## Ag2O3 (space group Fdd2), -1% biaxial strain in the (100) plane
PBEsol results
cell volume per atom: 12 A^3/atom
measured: unstrained Ag2O3 (Fdd2): volume 12.36 Å³/atom (diffraction)

## LaYRh2In4 (space group C2/m), at 3 GPa
PET-OMat-S (machine-learned potential) results
cell volume per atom: 22 A^3/atom

## Ag5Si (space group P-62m, no. 189)
mBEEF results
cell volume per atom: 17 A^3/atom

## C10H4As2S2 (space group P2_1/c, no. 14)
r2SCAN+D3(BJ) results
cell volume per atom: 15 A^3/atom

## In2TiFCl4 (space group P4/mmm, no. 123)
SevenNet-l3i5 (machine-learned potential) results
cell volume per atom: 28 A^3/atom

## Al4SSe5 (space group C2/m, no. 12)
PBEsol results
cell volume per atom: 20 A^3/atom

## Ag2PdSe2 (space group Cmc2_1, no. 36)
PET-OMat-S (machine-learned potential) results
cell volume per atom: 21 A^3/atom

## In7GaSe4S4 (space group P3m1, no. 156)
CHGNet 0.3.0+D3(BJ) (machine-learned potential) results
cell volume per atom: 27 A^3/atom

## Mg3Zn4Si2 (space group P-62m, no. 189)
OFR2 results
cell volume per atom: 16 A^3/atom

## LiAlSe2 (space group Fdd2, no. 43)
SCAN results
cell volume per atom: 23 A^3/atom

## C4H8N3O4As (space group P1, no. 1), at p = 0.5 GPa
PET-MAD-S 1.6+D3(BJ) (machine-learned potential) results
cell volume per atom: 9 A^3/atom

## V5Pd (space group C2/m, no. 12), (001) biaxial strain, ε = -1.5%
MEAM (force field) results
remark: doubtful: it relaxed to a cell whose proportions differ from the given one's by over 8%
cell volume per atom: 14 A^3/atom

## LaAu2Cd2 (space group I4/mmm)
AM05 results
cell volume per atom: 22 A^3/atom

## Ti4Ir3 (space group R-3)
PET-OMat-S (machine-learned potential) results
cell volume per atom: 15 A^3/atom

## In4BAs3Sb2 (space group Cm, no. 8), (001) biaxial strain, ε = +1%
r2SCAN results
cell volume per atom: 28 A^3/atom

## MgHgS2 (space group Cm, no. 8), (001) biaxial strain, ε = +1%
PET-OMat-S (machine-learned potential) results
cell volume per atom: 25 A^3/atom

## Ni3Bi2Te2 (space group C2/m, no. 12)
r2SCAN results
cell volume per atom: 21 A^3/atom

## α-MoB2, (11-20) biaxial strain, ε = +3%
r2SCAN+D3(BJ) results
cell volume per atom: 9 A^3/atom
measured: unstrained MoB2 (P6/mmm): volume 8.27 Å³/atom (diffraction)

## LiCuAg3Zn4 (space group Imm2, no. 44), (010) biaxial strain, ε = +1%
PBEsol results
cell volume per atom: 15 A^3/atom

## YPdGeSi (space group Cmcm, no. 63), (010) biaxial strain, ε = +0.5%
PET-MAD-S 1.6 (machine-learned potential) results
cell volume per atom: 19 A^3/atom

## SnIn6Te10 (space group R-3m)
r2SCAN+D3(BJ) results
cell volume per atom: 31 A^3/atom

## AuPbBi (space group P3m1, no. 156), (0001) biaxial strain, ε = +1%
r2SCAN results
cell volume per atom: 30 A^3/atom

## Ca8BiSbTe4Br2 (space group C222, no. 21)
PBEsol results
cell volume per atom: 31 A^3/atom

## La3TiAl2O9 (space group P-3m1)
MACE-MPA-0 (machine-learned potential) results
cell volume per atom: 11 A^3/atom

## Ta2Co2Al (space group P4/mbm, no. 127), (001) biaxial strain, ε = +1.5%
PBEsol results
cell volume per atom: 14 A^3/atom

## V4RhPt (space group F-43m, no. 216), (001) biaxial strain, ε = +3.6%
PBEsol results
cell volume per atom: 14 A^3/atom

## La3RuSn (space group Fmmm, no. 69)
PET-OMat-S (machine-learned potential) results
cell volume per atom: 29 A^3/atom

## cubic CsPbCl3, (001) biaxial strain, ε = -2%
SCAN results
cell volume per atom: 35 A^3/atom
measured: unstrained CsPbCl3 (Pm-3m): volume 35.22 Å³/atom (diffraction)

## Nb5Ir (space group Cmmm, no. 65), at p = 12 GPa
PBEsol results
cell volume per atom: 16 A^3/atom

## ScTa2Ga4 (space group I4/mmm)
HSE06 results
cell volume per atom: 17 A^3/atom

## Cu2ZnPbTe4 (space group Aem2, no. 39)
r2SCAN results
cell volume per atom: 30 A^3/atom

## ZrS3 (space group Cmcm, no. 63)
r2SCAN+D3(BJ) results
cell volume per atom: 21 A^3/atom